Simulation summary

Zr2CS MAX phase | r²SCAN | formation energy per atom: -1.55 eV atom⁻¹
tetragonal KNa2BAs2 (space group No. 139) | r2SCAN+rVV10 | density: 2.48 g/cc | cohesive energy per atom: 3.00 eV atom⁻¹
monoclinic Ga(NO2)(NO3)4 (space group No. 5) | the Bethe-Salpeter equation (on r2SCAN's bands) | S_1–T_1 exciton energy gap: 451.0 meV | lowest singlet exciton binding energy from the Bethe–Salpeter equation: 1.996 eV
rhombohedral CuTiS2 (space group No. 160) | r2SCAN+rVV10 | hyperbolic window width ΔE: 0.21 eV | CIE 1976 a,b chroma: 9 | lightness L*: 62 | a*: 9 | color coordinate b*: 2 | plasma energy (minimum over polarisation directions): 2.27 eV
orthorhombic BaZrO2F2 (space group No. 36) | G0W0 from r2SCAN | smallest vertical quasi-particle gap at the G₀W₀ level with an r²SCAN reference: 7.00 eV | smallest vertical gap minus band gap by single-shot GW on r2SCAN orbitals: 0.40 eV
orthorhombic Li2TcN3 (space group No. 36) | r2SCAN with independent particles and HSE06's gap, at long wavelengths | long-wavelength birefringence in the independent-particle approximation: 0.139 | independent-particle refractive index in the long-wavelength limit: 2.60
tetragonal Rh2PtIn (space group No. 139) | r²SCAN | formation energy per atom: -0.26 eV atom⁻¹
orthorhombic KF (space group No. 63) | r²SCAN | density: 2.77 g/cc | cohesive energy per atom: 3.74 eV atom⁻¹; vs experimental value: KF (Fm-3m): cohesive energy = 735 kJ/mol (atomization energy of the solid, per formula unit); KF (cubic, Fm-3m): density = 2.48 g/cm³ (298 K)
orthorhombic NbFeP (space group No. 62) | r²SCAN | spin polarization of the current (negative for minority spin): 0.0 % | minimum plasma frequency over all directions: 1.56 eV | max. eigenvalue of the ω_p tensor: 2.03 eV | ρλ product: 38.5 10⁻¹⁶ Ω m² | (ρλ)_min (best transport axis): 31.3 10⁻¹⁶ Ω m² | ρ × λ (worst-case axis): 49.8 10⁻¹⁶ Ω m²
monoclinic CrRuP4 (space group No. 10) | r²SCAN | effective mass of electrons: 1.02 m₀
monoclinic BaPtI6 (space group No. 15) | HSE | theoretical E_g^dir: 1.57 eV
monoclinic LiBi2SbO6 (space group No. 14) | r²SCAN | ε_∞ (r2SCAN): 5.38
rhombohedral InGeP (space group No. 160) | r²SCAN | formation energy per atom: -0.21 eV atom⁻¹
monoclinic Ca2PbMoO6 (space group No. 7) | HSE | theoretical energy gap: 3.14 eV
tetragonal CaTc2Si2 (space group No. 139) | GGA-PBEsol | electrical resistivity of a square nanowire 8 nm wide at 300 K: 59.8 μΩ cm
Cu4Mg3Ta2O10 (space group C2/m), element: O | r2SCAN, with a core hole | mean O 1s BE (with core hole): 530.24 eV | range of O 1s core-level binding energies across sites: 0.27 eV
monoclinic KTaW2O9 (space group No. 8) | r²SCAN | optical dielectric constant: 4.52 | min. optical phonon freq.: 48 1/cm | wavenumber of the highest vibrational mode at the Brillouin zone center with TO–LO splitting: 987 1/cm | highest principal index of refraction: 2.17 | largest principal component of the Born dynamical charge on tantalum: 10.08 e
tetragonal Sc2SbO2 (space group No. 139) | r2SCAN+rVV10, for the best-conducting or the mean polarisation | lowest plasmon resonance energy (max-conductivity or avg. polarization): 1.98 eV
tetragonal Yb2SnH2 (space group No. 139) | r²SCAN (remark: the magnetic order is undecided) | net magnetization: 0.08 μ_B/atom
Ti2NbAlB4 (space group Pmm2) | GGA-PBE | formation energy per atom: -0.79 eV atom⁻¹
orthorhombic Ca5In2Sb6 (space group No. 55) | r²SCAN | density: 4.81 g/cc | energy above the convex hull of competing phases: -20 meV/atom | cohesive energy per atom: 3.28 eV atom⁻¹; vs experimental value: density = 4.9 g/cm³ (theoretical density from unit cell)
KNbO3 (space group R3) | r²SCAN | V/N: 14.9 Å³ per atom; vs experimental value: KNbO3 (P4mm): volume = 12.98 Å³/atom (diffraction)
TbH3 (space group Fm-3m) | HSE (remark: 4f levels left out) | theoretical energy gap: 0.00 eV
hexagonal Zr2PCl2 (space group No. 194) | r2SCAN+rVV10 | spin polarization of the current (negative for minority spin): -32 % | rms electron velocity at the Fermi level: 3.92 10⁵ m/s | minimum plasma frequency over all directions: 0.48 eV | ρλ product: 27.0 10⁻¹⁶ Ω m² | (ρλ)_min (best transport axis): 18.2 10⁻¹⁶ Ω m² | ρ × λ (worst-case axis): 665.7 10⁻¹⁶ Ω m²